DFT results

CdGeLi2Se4 in Pmn21 by evGW0 from r2SCAN -> evGW0 direct band gap 3.25 eV; vs experiment: CdGeLi2Se4 (Pna21): band gap 2.5 eV (powder, diffuse reflectance)
Al4CRbScSe5Te in Cm by evGW0 from r2SCAN -> evGW0 direct band gap 2.91 eV
CaHf2O6Sr in Pmn21 by evGW0 from r2SCAN -> evGW0 direct band gap 7.10 eV
La4ZnO4TeSe2 in I-4m2 by evGW0 from r2SCAN -> evGW0 direct band gap 3.55 eV
Br5Cd2Li5Mg2Te5Zn in Pmm2 by evGW0 from r2SCAN -> evGW0 direct band gap 3.20 eV
BiNa3O4 in P2/c by evGW0 from r2SCAN -> evGW0 direct band gap 3.65 eV; vs experiment: band gap 2.61 eV (monoclinic, powder)
Be2GeN4Si in I-42m by evGW0 from r2SCAN -> evGW0 direct band gap 5.37 eV
ordered Ge0.625Si0.375 in P-43m by evGW0 from r2SCAN -> evGW0 direct band gap 1.25 eV
Ba4Sr(O2)5 in I4/m by evGW0 from r2SCAN -> evGW0 direct band gap 5.27 eV
HgCd3Te4 in P-43m by evGW0 from r2SCAN -> evGW0 direct band gap 1.29 eV; vs experiment: Cd0.75Hg0.25Te (alloy, F-43m): optical gap 1.15 eV (film, electrodeposited as x = 0.72, annealed at 300 C with Hg loss, optical absorption)
ordered GeSe0.25S0.75 in P-1 by evGW0 from r2SCAN -> evGW0 direct band gap 1.87 eV
N4Si2W in R-3m by evGW0 from r2SCAN -> evGW0 direct band gap 3.25 eV
M-YTaO4 in C2/c by evGW0 from r2SCAN -> evGW0 direct band gap 6.78 eV; vs experiment: band gap 5.0 eV (transmittance)
tantalum oxide phosphate (TaO(PO4)) in Cmcm by evGW0 from r2SCAN -> evGW0 direct band gap 5.87 eV
C8N8Ni2W in I4/mcm by evGW0 from r2SCAN -> evGW0 direct band gap 3.16 eV
As2O7Sn in P21/c by evGW0 from r2SCAN -> evGW0 direct band gap 6.25 eV